{"compound": "greenockite (cadmium(II) sulfide)", "system": "Li_{i}^×, cadmium-rich, 36 atoms/cell", "method": "GGA-PBEsol", "remark": "doubtful: it includes the strain energy of another functional's geometry", "ΔEf [eV]": -0.3}
{"compound": "AlBN2", "space_group": "P-4m2", "method": "PW91", "average volume per atom [A^3/atom]": 8}
{"compound": "FeNi", "space_group": "P4/nmm", "method": "GGA-PBE", "unit-cell parameter a [Å]": 2.487, "c-axis lattice parameter [Å]": 7.299, "density [g/cc]": 8.428, "avg. NN distance rNN [Å]": 2.487, "shortest nearest-neighbor distance [Å]": 2.487, "observed": "FeNi (tetrataenite, P4/mmm): density 8.275 g/cm³ (calculated from cell)"}
{"compound": "ordered Cd0.25Mg0.75S0.75Te0.25", "space_group": "P3m1", "system": "Cd_{Mg}^× (next to 1 S and 3 Te), vs. pure elements, 32 atoms/cell", "method": "r²SCAN", "ΔEf [eV]": 1.3}
{"compound": "IrRu2HfO8", "space_group": "Immm", "system": "N_{O} (next to 1 Hf and 2 Ru), substitution level 1/16", "method": "GGA-PBE", "electronic density of states near the Fermi level (within about 0.4 eV) [states/eV per atom]": 0.543}
{"compound": "4H-cadmium(II) iodide", "method": "HSE06@PBE", "theoretical direct band gap [eV]": 3.141, "observed": "smallest direct gap 3.8 eV (at an unstated temperature, by optical reflectivity, on a single crystal)"}
{"compound": "α-quartz silicon dioxide", "method": "SevenNet-l3i5 (machine-learned potential)", "average volume per atom [A^3/atom]": 13, "observed": "volume 12.58 Å³/atom (298 K, diffraction)"}
{"compound": "hcp manganese metal", "system": "(0001) surface plane, d_slab = 16.1 Å", "method": "GGA-PBE", "remark": "doubtful", "surface energy σ [J m-2]": 2.7}
{"compound": "HgZn7SeS7", "space_group": "Pm", "method": "GGA-PBE", "mh* (harmonic average over directions) [m_e]": 0.401, "enthalpy of mixing ΔH_mix from the Pm end members HgZn7S8 and HgZn7Se8 [meV per atom]": 3.965}
{"compound": "rhombohedral LN", "space_group": "R3c", "method": "GGA-PBEsol", "average volume per atom [A^3/atom]": 11, "observed": "volume 10.62 Å³/atom (293 K, diffraction)"}
{"compound": "ScInSi2O7", "space_group": "C2", "system": "neutral O interstitial, 33-atom cell", "method": "GGA-PBEsol", "theoretical largest energy gap near the Fermi level [eV]": 3.296, "theoretical energy of the lowest unoccupied state relative to the highest occupied state [eV]": 3.296}
{"compound": "Zr2Hf2CN3", "space_group": "R3m", "system": "B_{N} (next to 6 Zr), substitution level 1/12", "method": "r2SCAN+rVV10", "electronic density of states near the Fermi level (within about 0.4 eV) [states/eV per atom]": 0.266}
{"compound": "LMP", "space_group": "I-4", "method": "LDA", "max. atomic spin moment ms [μB]": 4.529, "observed": "LiMnPO4 (olivine, Pnma): ordered moment 5.2 μB (for Mn, neutron diffraction)"}
{"compound": "ordered Sn0.125Ge0.875", "space_group": "I-42m", "method": "LDA", "theoretical energy of the lowest unoccupied state relative to the highest occupied state [eV]": 0.000}
{"compound": "Zn2InGaAl2O8", "space_group": "C2/m", "method": "GGA-PBEsol", "mean interatomic distance between indium and its 6 nearest neighbouring atoms [Å]": 2.129, "mean interatomic distance between gallium and its 6 nearest neighbouring atoms [Å]": 2.003}
{"compound": "AlGaO3", "space_group": "R-3", "system": "(0001) surface plane, d_slab = 13.3 Å", "method": "GGA-PBE", "electron affinity (EA) [eV]": 2.8}
{"compound": "ScYN2", "space_group": "C2/m", "system": "C_{N} (next to 2 Sc and 4 Y), 25% C-doped", "method": "GGA-PBE", "remark": "doubtful", "total spin magnetic moment of the cell [μB]": 0.138, "max. atomic spin moment ms [μB]": 0.060}
{"compound": "ordered In0.25Ga0.75N", "space_group": "P1", "method": "GGA-PBEsol", "remark": "doubtful: it relaxed to a cell whose proportions differ from the given one's by over 8%", "average volume per atom [A^3/atom]": 12}
{"compound": "CuY", "space_group": "Pm-3m", "system": "(110) surface plane, d_slab = 14.7 Å", "method": "r²SCAN", "remark": "doubtful: it includes the strain energy of another functional's geometry", "surface energy σ [J m-2]": 1.2}
{"compound": "4H-SnS2", "space_group": "P63mc", "system": "sheet, 4 layers", "method": "rSCAN", "electron affinity (EA) [eV]": 5.3, "observed": "SnS2 (P-3m1): electron affinity 4.24 eV"}
{"compound": "Ga2InSc6N9", "space_group": "P-31m", "method": "PET-OMat-S+D3(BJ) (machine-learned potential)", "G_Hill [GPa]": 112.3, "Young's modulus E in the Hill approximation [GPa]": 284.5, "max. Γ phonon freq. (computed cell) [cm^-1]": 652.7, "enthalpy of mixing ΔH_mix from the P-3m1 end members Sc2GaN3 and Sc2InN3 [meV per atom]": 10.95, "polycrystalline Poisson's ratio ν (Hill average)": 0.266, "longitudinal sound speed in the polycrystalline material [km s⁻¹]": 8.056}
{"compound": "spinel tin(IV) nitride", "space_group": "Fd-3m", "method": "HSE", "theoretical largest energy gap near the Fermi level [eV]": 1.319, "theoretical energy of the lowest unoccupied state relative to the highest occupied state [eV]": 1.319, "observed": "band gap 1.55 eV (γ, spinel)"}
{"compound": "orthorhombic ruthenium diboride", "system": "(100) surface plane, d_slab = 5.7 Å", "method": "MACE-MPA-0 (machine-learned potential)", "surface energy σ [J m-2]": 2.3}
{"compound": "MgSiO3", "space_group": "C2/m", "method": "MACE-MPA-0 (machine-learned potential)", "average volume per atom [A^3/atom]": 9, "observed": "MgSiO3 (Pbca): volume 10.43 Å³/atom (diffraction)"}
{"compound": "Mo3Nb2", "space_group": "C2/m", "system": "(110) surface plane, d_slab = 12.7 Å", "method": "GGA-PBEsol", "surface energy σ [J m-2]": 3.2}
{"compound": "CdHgSSe", "space_group": "P3m1", "system": "neutral Hg vacancy, 36-atom cell, from the pure elements", "method": "PET-MAD-S 1.6+D3(BJ) (machine-learned potential)", "ΔEf [eV]": 2.0}
{"compound": "ordered Si0.5Ge0.25Sn0.25", "space_group": "R3m", "system": "(11-20) surface plane, d_slab = 4.1 Å, hydrogen termination", "method": "LDA", "ionization potential (IP) [eV]": 5.1}
{"compound": "A15 tantalum metal", "system": "(001) surface plane, d_slab = 3.3 Å", "method": "GGA-PBEsol", "electronic density of states near the Fermi level (within about 0.2 eV) [states/eV per atom]": 1.890}
{"compound": "NiMo", "space_group": "P4/mmm", "system": "(110) surface plane, d_slab = 5.5 Å", "method": "GGA-PBE", "remark": "doubtful: it includes the strain energy of another functional's geometry", "surface energy σ [J m-2]": 2.6}
{"compound": "platinum dialuminide", "space_group": "I4/mcm", "system": "(100) surface plane, d_slab = 6.1 Å", "method": "r²SCAN", "remark": "doubtful", "electronic density of states near the Fermi level (within about 0.2 eV) [states/eV per atom]": 0.455}
{"compound": "beta-Si3N4", "space_group": "P63/m", "system": "neutral N vacancy (site 1 of 2), 28-atom cell", "method": "GGA-PBE", "remark": "doubtful", "total spin magnetic moment of the cell [μB]": 0.486, "max. atomic spin moment ms [μB]": 0.172}
{"compound": "Ta3TiC4", "space_group": "Pm-3m", "system": "neutral Ti vacancy, 32-atom cell", "method": "GGA-PBE", "electronic density of states near the Fermi level (within about 0.4 eV) [states/eV per atom]": 0.272}